Within GFN1-xTB (tight binding), SiGe9 (space group R3m) is found to have a volume per atom of 24.1 Å3/atom. Pb2SnTiO6 (space group P4mm) was studied in GGA-PBE, where its volume per atom equals 14.7 Å3/atom. zirconium titanate (space group I-4m2) was studied in MACE-MPA-0 (machine-learned potential), where its volume per atom equals 13.4 Å3/atom. Mo3ReS5Se3 (space group Cm) (-1.2% biaxial strain in the (100) plane) was studied in PBE+D3(BJ), where its volume per atom equals 17.7 Å3/atom. Within MACE-MPA-0+D3(BJ) (machine-learned potential), Rb2N2O3Se2S (space group Pm) (+0.8% biaxial strain in the (001) plane) is found to have a volume per atom of 24.0 Å3/atom. CsCl-type CoTi was studied in MACE-MPA-0 (machine-learned potential), where its volume per atom equals 13.3 Å3/atom. Within PBE+D3(BJ), Ga2TeSe (space group P3m1) (+2.4% biaxial strain in the (0001) plane) is found to have a volume per atom of 28.0 Å3/atom. SiO2 (space group C2221) was studied in BKS (force field), where its volume per atom equals 14.8 Å3/atom. Experiment gives SiO2 (C2221) a volume of 15.08 Å³/atom (diffraction). TaMoS2Te2 (space group P-6m2) (+0.8% uniaxial strain along [0001]) was studied in LDA, where its volume per atom equals 20.4 Å3/atom. double perovskite Ba2CaTeO6 (at 6 GPa) was studied in GGA-PBE, where its volume per atom equals 14.5 Å3/atom. rutile germanium oxide (+0.5% biaxial strain in the (001) plane) was studied in PBEsol+D3(BJ), where its volume per atom equals 9.4 Å3/atom. In the lab, unstrained GeO2 (P42/mnm) shows a volume of 9.26 Å³/atom (diffraction). Y4Fe9Ge5 (space group R3m) was studied in GGA-PBE, where its volume per atom equals 15.6 Å3/atom. Within PBE+D3(BJ), TiWS3Se (space group P3m1) is found to have a volume per atom of 18.4 Å3/atom. B31 nickel monosilicide was studied in GFN1-xTB (tight binding) (remark: doubtful: it relaxed to a cell whose proportions differ from the given one's by over 8%), where its volume per atom equals 13.9 Å3/atom. Measurements on it find a volume of 12.15 Å³/atom (diffraction). KLiNb2O6 (space group R3) was studied in r²SCAN, where its volume per atom equals 12.5 Å3/atom. Within GGA-PBE, diamond cubic elemental silicon is found to have a volume per atom of 20.4 Å3/atom. When it is measured, the volume is 20.02 Å³/atom (298 K, diffraction).